Simulation summary

At the PBE+D3(BJ) level, HfZrCl8 (P2) (-1% biaxial strain in the (100) plane) shows a lattice constant a of 6.200 Å, a lattice constant b of 7.298 Å, a lattice constant c of 6.243 Å, a density of 3.419 g/cm³, a mean distance to the nearest neighbour of 2.388 Å and a shortest distance from Cl to its first shell of neighbours of 2.319 Å.

According to LDA (VWN), CuAu-ordered In$_{0.5}$Ga$_{0.5}$Sb (remark: doubtful: it includes the strain energy of another functional's geometry) has an energy relative to the P3m1 structure of -6.81 meV/atom.

At the PBEsol level, cubic niobium arsenide (Fm$\bar{3}$m, No. 225) shows an energy of formation of -0.28 eV/atom.

At the GFN1-xTB (tight binding) level, NbTi3O8 (P2/m) (+0.5% biaxial strain in the (010) plane) shows a density of states within about 0.4 eV of the Fermi level of 0.327 states/eV per atom, an energy relative to the unstrained cell of 0.268 meV/atom and a mean in-plane stress, positive in tension of 1.065 GPa.

According to r²SCAN, HfSiC2 (P63mc) has a mean electron mass of 0.53 m_e.

According to PBEsol, a sheet of indium monoselenide has an ionization energy of 5.43 eV.

According to PET-OMat-S (machine-learned potential), orthorhombic Ti$_3$MoAl$_8$ (Imm2, No. 44) (-2% uniaxial strain along [100]) has an energy relative to the unstrained cell of 1.698 meV/atom and a uniaxial stress, positive in tension of -1.788 GPa.

According to r²SCAN, zinc-blende Sn$_{0.5}$Ge$_{0.5}$ has a bulk modulus of 56 GPa.

According to WC+U, tetragonal vanadium(II) fluoride (P4$_2$/mnm, No. 136) (+1% biaxial strain in the (001) plane) has a net moment of 1.00 μB/atom.

According to r²SCAN, Ti4Nb2C3N3 (Pm) has a shortest distance from C to its first shell of neighbours of 2.118 Å and a longest distance from C to its first shell of neighbours of 2.183 Å.

At the PBE+D3(BJ) level, a sheet of ordered Cd$_{0.5}$Mg$_{0.5}$Cl$_2$ (+1.6% biaxial strain in its plane) shows a calculated band gap of 4.16 eV.

According to optB88-vdW, D019 Ti$_3$Ga has a volume of 16.1 Å³/atom. In the lab, it shows a volume of 16.54 Å³/atom (diffraction).